When the (100) surface of Cd2STe [Pmn21] (10.9 Å film) is calculated with r2SCAN+D3(BJ), the ionization potential is 5.82 eV. When P at the N position (3-fold site) in rhombohedral zirconium(IV) nitride [R-3m] (site fraction 1/28) is calculated with SevenNet-0+D3(BJ) (machine-learned potential), the energy of substitution is 1.79 eV. We ran r2SCAN-L on a neutral F vacancy in AgTeF6 [Fm-3m] (32-atom cell) and found that its DOS within ~0.4 eV of E_F is 0.159 states/eV per atom. We ran HSE06 hybrid DFT on the (100) surface of Ge2Si3 [C2/c] (8.7 Å film, hydrogen-capped) and found that its centre-to-centre vertical distance between the film's highest and lowest atoms other than hydrogen is 7.860 Å and its smallest separation between two non-hydrogen atoms is 2.339 Å. When hexagonal Zr5Pb3P [P6_3/mcm] is calculated with HSE06 hybrid DFT, the DOS within ~0.4 eV of E_F is 0.425 states/eV per atom. When Cd at the Ga position (next to 1 Ga and 3 S) in rhombohedral InGa3Se3S [R3m] (site fraction 1/12) is calculated with HSE06+D3(BJ), the theoretical largest gap near E_F is 1.263 eV and the theoretical HOMO-LUMO gap is 0.000 eV. When the monoclinic Tl2RuCl2Br4 (001) surface [C2/m] (5.8 Å thick) is calculated with r2SCAN meta-GGA, the γ_surf is 0.07 J m⁻². We ran SOGGA on Li at the Cu position (site 1 of 4) in trigonal PdAu2Cu4Sn5 [P3m1] (site fraction 1/12) and found that its DOS within ~0.4 eV of E_F is 0.404 states/eV per atom. We ran DFT (PBEsol) on the (11-20) surface of Pd2AgCuIn [R3m] (7.2 Å film) and found that its vacuum work function is 4.41 eV. When the orthorhombic KCd2F5 (100) surface [Immm] (5.2 Å thick) is calculated with HISS, the ionization potential is 8.78 eV. We ran HISS on the tetragonal Sc3TiIr4 (110) surface [P4/mmm] (4.4 Å thick) and found that its vacuum work function is 4.01 eV. We ran HSE06 hybrid DFT on a (10-10)-oriented film of TaW6 (~10 Å slab cut parallel to {541} of the cubic parent structure, with Nb occupying the outermost W sites) and found that its vacuum work function is 4.26 eV. When the tetragonal BaAuAl2Ge (100) surface [I4mm] (8.9 Å thick) is calculated with PET-MAD-S 1.6 (machine-learned potential), the γ_surf is 1.00 J m⁻². We ran SG4 on rhombohedral CaAu2Al [R-3m] and found that its DOS within ~0.4 eV of E_F is 0.449 states/eV per atom. When the rhombohedral RbAmO2F2 (11-20) surface [R-3m] (6.3 Å thick) is calculated with DFT (PBEsol), the conduction band minimum below the vacuum level is 3.59 eV. We ran AM05 on cubic BaFeO3 (remark: doubtful) and found that its degree of spin polarisation around E_F is -16.73 %. When Cd at the Tl position (site 1 of 4) in monoclinic Tl4SiS4 [Cc] (doped with 6.25% cadmium) is calculated with DFT (PBEsol) (remark: doubtful), the net μ_spin per cell is 0.333 μ_B and the highest spin moment of any atom is 0.047 μ_B. When Cd at the Ca position in rhombohedral CaScS2 [R-3m] (site fraction 1/7) is calculated with rev-vdW-DF2 (remark: doubtful: it includes the strain energy of another functional's geometry), the energy of substitution is 3.58 eV. We ran r2SCAN meta-GGA on orthorhombic LaIn2S4 [Cmmm] and found that its E_f is -1.16 eV/atom. We ran SCAN on monoclinic AgHg2InSe3S [Cm] (remark: doubtful: it includes the strain energy of another functional's geometry) and found that its AgHg2InS4–AgHg2InSe4 mixing energy (I-42m endmembers as reference) is 1.118 meV per atom. When the hexagonal ZrFe6Ge6 (10-11) surface [P6/mmm] (11.3 Å thick) is calculated with DFT (PBEsol) (remark: not the ground state), the γ_surf is 1.73 J m⁻². We ran rVV10 on orthorhombic zirconium fluoride [Ccce] and found that its volume is 12.4 Å³/atom. Measurements on ZrF4 (P42/m) find a volume of 12.04 Å³/atom (293 K, diffraction). We ran DFT (PBEsol) on NbRuGe [P-6m2] and found that its volume is 15.1 Å³/atom. We ran PET-OMat-S+D3(BJ) (machine-learned potential) on SnGe5Se12 [C2] and found that its G_VRH is 10.40 GPa, its VRH-averaged elastic modulus E is 26.22 GPa, its frequency of the highest optical mode at Γ in the computed cell is 311.6 1/cm, its GeSe2–SnSe2 mixing energy (Fdd2 endmembers as reference) is -3.403 meV per atom, its ν_H is 0.261 and its polycrystalline longitudinal sound velocity is 2.681 km s⁻¹.